[PET-OMAD-S (machine-learned potential)] LaTeF in P-6m2: atomic volume = 23.6 Å^3/atom
[HSE06+D3(BJ)] ScSeF in C2/m, No. 12: atomic volume = 17.3 Å^3/atom
[EAM (force field)] intermetallic Ag3Al5 in Cmm2, No. 35: atomic volume = 16.7 Å^3/atom
[GGA-PBEsol] LuAgO (lutetium silver oxide) in P4/nmm, No. 129: atomic volume = 16.9 Å^3/atom
[GGA-PBEsol] post-perovskite MgGeO3 in Cmcm, +2% biaxial strain in the (010) plane: atomic volume = 9.5 Å^3/atom [lab value: unstrained MgGeO3 (C2/c): volume 10.88 Å³/atom (293 K, diffraction)]
[MACE-MPA-0 (machine-learned potential)] Ba2Mg3CdSb4 (barium magnesium cadmium antimonide) in C222, No. 21: atomic volume = 31.6 Å^3/atom
[r²SCAN] alpha-ThSi2-type LaGe2: atomic volume = 24.1 Å^3/atom
[rVV10] Pt3Se4Te2 in P3m1, No. 156, at 0.5 GPa: atomic volume = 23.0 Å^3/atom
[r²SCAN] Zr3CuAl3Ge2 (zirconium copper aluminum germanide) in P-62m, No. 189: atomic volume = 17.0 Å^3/atom
[BEEF-vdW] BaHfV2O8 (barium hafnium vanadium oxide) in P-3m1, No. 164, +2% biaxial strain in the (10-10) plane: atomic volume = 17.6 Å^3/atom
[GGA-PBEsol] Ti2Al in P63/mmc: atomic volume = 16.1 Å^3/atom
[SevenNet-l3i5 (machine-learned potential)] Cu4TeSe5 in I4/m, No. 87: atomic volume = 18.7 Å^3/atom
[SCAN+rVV10] SnBiTe3 (tin bismuth telluride) in R-3, No. 148: atomic volume = 35.4 Å^3/atom
[r²SCAN] intermetallic Ti2Ir3RhSn2 in C222, No. 21: atomic volume = 15.7 Å^3/atom
[MEAM (force field)] Si5C in I-4m2, No. 119, +2.25% biaxial strain in the (001) plane: atomic volume = 17.2 Å^3/atom
[GGA-PBEsol] Ga2GeS in I-42d, No. 122: atomic volume = 21.9 Å^3/atom
[DFT-LDA] MgZn3O2S2 in C2: atomic volume = 15.1 Å^3/atom
[GGA-PBEsol] InGaN2 (indium gallium nitride) in I-42d, No. 122, +0.5% biaxial strain in the (001) plane: atomic volume = 13.3 Å^3/atom
[GGA-PBEsol] SrCaPb2TeSe3 in Pm: atomic volume = 29.6 Å^3/atom
[HSE] MgZn2SeTe2 in Imm2: atomic volume = 28.2 Å^3/atom
[r²SCAN] Mg2SeTe in I-42d, -2.4% biaxial strain in the (001) plane: atomic volume = 29.3 Å^3/atom
[HSE] LaHfNi2 in Amm2: atomic volume = 19.1 Å^3/atom
[vdW-DF-C09] HfZrO4 (hafnium zirconium oxide) in I-4m2, No. 119, -1.5% biaxial strain in the (001) plane: atomic volume = 14.0 Å^3/atom
[BEEF-vdW] intermetallic Ti4MoRu3 in P4/mmm, No. 123: atomic volume = 15.0 Å^3/atom
[GGA-PBEsol] GaAl5N5P in P3m1, No. 156: atomic volume = 11.8 Å^3/atom
[HISS] intermetallic Zr4RuCu in Cmmm, No. 65, +1% biaxial strain in the (100) plane: atomic volume = 19.4 Å^3/atom
[HSE] GdLaN2 (gadolinium lanthanum nitride) in R-3m, No. 166: atomic volume = 16.9 Å^3/atom
[MS0] SrPbSSe in P4/mmm, No. 123: atomic volume = 28.7 Å^3/atom
[BEEF-vdW] Al2In2P3As in P3m1, No. 156: atomic volume = 24.4 Å^3/atom
[rVV10] Zr2SSeTe2 in R3m, No. 160: atomic volume = 27.9 Å^3/atom
[MS-B86bl] intermetallic CaNiSn3 in I4mm, No. 107: atomic volume = 23.9 Å^3/atom
[MS1] Rb2PdH6 (rubidium palladium hydride) in Fm-3m, No. 225: atomic volume = 17.6 Å^3/atom